{"formula": "HLiO", "sg": "P4/nmm, no. 129", "xc": "PBE", "computed direct band gap [eV]": 3.97}
{"formula": "A15 V3Ge", "sg": "Pm-3n", "xc": "OFR2", "length of lattice vector a [Å]": 4.717, "measured": "a = 4.769 Å (beta-W type (A15), X-ray diffraction)"}
{"formula": "CsCl-type OsTi", "xc": "r²SCANh", "length of lattice vector a [Å]": 3.076, "measured": "a = 3.077 Å (B2)"}
{"formula": "wulfenite (MoO4Pb)", "sg": "I4_1/a, no. 88", "case": "on the r2SCAN structure", "xc": "QSGW with the vertex", "computed Eg [eV]": 4.75}
{"formula": "Na2O3S", "sg": "P-3, no. 147", "xc": "HSE06", "heat of formation [eV atom⁻¹]": -1.72, "measured": "formation enthalpy = -1.883 eV/atom (hexagonal)"}
{"formula": "rock-salt CNb", "xc": "BEEF-vdW", "polycrystalline shear modulus G [GPa]": 203, "Young's modulus (isotropic average) [GPa]": 497, "effective isotropic Poisson ratio": 0.222, "c11 [GPa]": 658, "c12 [GPa]": 117, "c13 [GPa]": 117, "measured": "shear modulus = 198 GPa (room-temperature experiment of Brown et al. 1966), Young's modulus = 580 GPa, Poisson's ratio = 0.22 (experiment of Brown et al. 1966), C11 = 620 GPa (rock salt, single crystal), C12 = 200 GPa (rock salt, single crystal)"}
{"formula": "half-Heusler CoSbTi", "sg": "F-43m, no. 216", "xc": "HSE06+D3", "Debye temperature (ΘD) [K]": 462, "measured": "Debye temperature = 417 K (half-Heusler, from elastic constants, sound velocity measurement)"}
{"formula": "LiH", "sg": "Fm-3m", "xc": "revPBE+D3", "length of lattice vector a [Å]": 3.798, "measured": "a = 4.1 Å"}
{"formula": "F12H24N6O12S3Sb4", "sg": "P3, no. 143", "xc": "HSE06", "remark": "it relaxed far from the starting structure", "V/N [Å³/atom]": 10.9}
{"formula": "diamond cubic Si", "sg": "Fd-3m", "xc": "LAK", "length of lattice vector a [Å]": 5.466, "measured": "a = 5.43 Å (298 K)"}
{"formula": "ilmenite-type BiNaO3", "xc": "PBE0", "length of lattice vector a [Å]": 5.560, "c lattice constant [Å]": 16.093, "measured": "a = 5.56, c = 16.02 Å (diffraction)"}
{"formula": "alpha-FeLiO4P", "xc": "PBE0", "Fe spin moment [μB]": 3.46, "measured": "ordered moment = 4.09 μB (olivine, orthorhombic, for Fe, quoted from earlier work)"}
{"formula": "hexagonal close-packed Tb", "xc": "LAK", "remark": "4f moments left out", "net magnetization [μB per atom]": 0.69, "measured": "saturation moment per atom = 9.33 μB (observed saturation moment)"}
{"formula": "Bi2MoO6", "sg": "P21/c", "xc": "r²SCAN+rVV10, corrected for spin-orbit coupling", "computed Eg [eV]": 2.61, "measured": "Bi2MoO6 (Pca21): optical gap = 2.66 eV (powder, diffuse reflectance Tauc plot)"}
{"formula": "BLiO3Sr", "sg": "P2_1/c, no. 14", "xc": "HSE06+D3", "V/N [Å³/atom]": 11.2, "measured": "volume = 11.64 Å³/atom (diffraction)"}
{"formula": "IrSb3", "sg": "Im-3, no. 204", "xc": "r²SCAN+rVV10", "heat of formation [eV atom⁻¹]": -0.39, "measured": "formation enthalpy = -182 kJ/mol (powder, high-temperature direct synthesis calorimetry)"}
{"formula": "zinc-blende BP", "sg": "F-43m, no. 216", "xc": "HSEsol", "heat of formation [eV atom⁻¹]": -0.51, "measured": "formation enthalpy = -29 kcal/mol, or -0.629 eV/atom (cubic, 295 K, from violet phosphorus)"}
{"formula": "Hg2Pt", "sg": "P4/mmm, no. 123", "xc": "AM05", "V/N [Å³/atom]": 21.8, "measured": "volume = 21.33 Å³/atom (diffraction)"}
{"formula": "CSTi2 MAX phase", "xc": "r²SCANh", "V/N [Å³/atom]": 12.3, "measured": "volume = 12.49 Å³/atom (diffraction)"}
{"formula": "Sc5Sn3", "sg": "P6_3/mcm, no. 193", "xc": "r2SCAN", "cohesion energy [eV atom⁻¹]": 4.49}
{"formula": "Al14Ca12O33", "sg": "I-4, no. 82", "case": "on the r2SCAN structure", "xc": "evGW0", "computed Eg [eV]": 4.28, "measured": "Al14Ca12O33 (I-43d): band gap = 6.5 eV (undoped insulator, to cage conduction band)"}
{"formula": "chalcopyrite AgAlS2", "xc": "SCAN", "heat of formation [eV atom⁻¹]": -0.92}
{"formula": "L10 FePt", "sg": "P4/mmm", "xc": "r2SCAN", "Fe spin moment [μB]": 3.31, "measured": "ordered moment = 2.8 μB (for Fe, by neutron diffraction, on a bulk sample)"}
{"formula": "gamma-CuI", "sg": "F-43m, no. 216", "xc": "vdW-DF3-opt2", "P-wave velocity [km s⁻¹]": 3.29, "vT [km s⁻¹]": 1.57, "Debye temperature (ΘD) [K]": 172, "measured": "longitudinal speed of sound = 2.797 km/s (zincblende, single crystal, 300 K, Hill average of single-crystal constants, ultrasonic pulse), Debye temperature = 181 K (zincblende)"}